DFT results

formula	symmetry	case	experiment	theory	remark	highest Γ-point phonon frequency [cm⁻¹]
intermetallic GaAuPdSn	P3m1	-	-	SevenNet-l3i5 (machine-learned potential)	without LO-TO splitting	164
KCdBi	P4/nmm	-	-	GGA-PBEsol	without LO-TO splitting	131
titanium tungsten carbide (TiWC)	P3m1	-	-	GGA-PBEsol	without LO-TO splitting	689
B2 CoAl	Pm-3m	at 9 GPa	-	DFT-LDA	without LO-TO splitting	372
layered LCO	R-3m	biaxial ε_∥ = -0.75%, (0001) plane	unstrained LiCoO2 (rhombohedral layered, R-3m): highest zone-centre phonon = 595 cm⁻¹ (Raman spectroscopy)	GGA-PBEsol	without LO-TO splitting	593
CsCl-type AgCd	-	at 3 GPa	-	GGA-PBEsol	without LO-TO splitting	149
cubic BaF2	Fm-3m	-	highest zone-centre phonon = 240.9 cm⁻¹ (fluorite, single crystal, 300 K, Raman spectroscopy)	PET-OMAD-S (machine-learned potential)	without LO-TO splitting	236
B2 VMn	-	-	-	GGA-PBEsol	without LO-TO splitting	258